Simulation summary

PdRuAs in F-43m | DFT-r2SCAN | unit-cell parameter a: 5.746 Å
Mo5Ge3 in C2/c, Bi substituting for Ge (next to 10 Mo), 1 in 12 | DFT-r2SCAN | unit-cell parameter a: 11.10 Å | b: 9.923 Å | c lattice constant: 4.989 Å | ⟨d⟩ from the doped site to its 10 NNs: 2.830 Å | volume change per atom: 2.116 %
delafossite CuGaO2 in R-3m, P substituting for Cu, 25% P | DFT-r2SCAN | unit-cell parameter a: 2.934 Å | c lattice constant: 17.48 Å | ⟨d⟩ from the doped site to its 2 NNs: 1.923 Å | volume change per atom: -0.251 %
Al3InPAs3 in P3m1 | DFT-HSE06 | unit-cell parameter a: 4.042 Å | c lattice constant: 13.33 Å | calculated density: 3.975 g cm⁻³ | ⟨d_NN⟩: 2.468 Å | shortest interatomic distance d_min: 2.439 Å
Cd5STe4 in Cm | DFT-r2SCAN | unit-cell parameter a: 7.876 Å | b: 4.547 Å | c lattice constant: 18.75 Å
cubic CdS in F-43m, chromium substitutional on cadmium, substitution level 1/16 | DFT-r2SCAN | unit-cell parameter a: 5.857 Å | ⟨d⟩ from the doped site to its 4 NNs: 2.410 Å | volume change per atom: -1.075 %
AlPd5Ta in P4/mmm, zirconium substitutional on tantalum, substitution level 1/4 | DFT-r2SCAN | unit-cell parameter a: 3.997 Å | c lattice constant: 6.872 Å | ⟨d⟩ from the doped site to its 12 NNs: 2.820 Å | volume change per atom: 0.715 %
Ta8Ge5 in R-3m, Sn substituting for Ge (12-fold site), 1 in 10 | DFT-r2SCAN | unit-cell parameter a: 5.620 Å | c lattice constant: 26.07 Å | ⟨d⟩ from the doped site to its 12 NNs: 2.823 Å | volume change per atom: 1.804 %
MoW3Ge2Si6 in C2/m, arsenic substitutional on silicon (next to 3 Mo, 5 Si and 2 W), substitution level 1/18 | DFT-r2SCAN | unit-cell parameter a: 8.548 Å | b: 3.247 Å | c lattice constant: 12.55 Å | ⟨d⟩ from the doped site to its 10 NNs: 2.662 Å | volume change per atom: 0.680 %
Ga3S4 in C2/m | rev-vdW-DF2 | unit-cell parameter a: 6.221 Å | b: 3.576 Å | c lattice constant: 11.96 Å | calculated density: 4.282 g cm⁻³ | ⟨d_NN⟩: 2.422 Å | mean nearest-neighbour (NN) distance of gallium for a coordination number of 3: 2.407 Å
VMo3Se7Te in P3m1, antimony substitutional on selenium (site 7 of 7), 14.3% Sb doping | rVV10 | unit-cell parameter a: 3.381 Å | c lattice constant: 26.98 Å | ⟨d⟩ from the doped site to its 3 NNs: 2.907 Å | volume change per atom: 1.958 %
Al5Fe in I4/mcm | DFT-r2SCAN | unit-cell parameter a: 6.236 Å | c lattice constant: 9.526 Å
Sn3GeSi2N8 in R3m, phosphorus substitutional on nitrogen (next to 2 Si and 2 Sn), substitution level 1/16 | DFT-r2SCAN | unit-cell parameter a: 6.106 Å | c lattice constant: 14.89 Å | ⟨d⟩ from the doped site to its 4 NNs: 2.311 Å | volume change per atom: 5.373 %
Ti2Hf2Pb4SeO11 in P1, two solute atoms near each other | DFT-HSE06 | unit-cell parameter a: 7.771 Å | b: 9.258 Å | c lattice constant: 10.13 Å | closest separation of the Se atom pair: 3.692 Å
SnRuSe, thin film exposing the (010) face, ~9 Å thick, indexed on the ordered crystal's axes | DFT-PBEsol | unit-cell parameter a: 6.426 Å | b: 6.432 Å | ⟨d_NN⟩: 2.447 Å | vertical distance between the top and bottom atoms: 8.231 Å
delafossite InCuO2 in R-3m | DFT-r2SCAN | unit-cell parameter a: 3.312 Å | c lattice constant: 17.38 Å; vs experiment: a = 3.292, c = 17.388 Å (diffraction)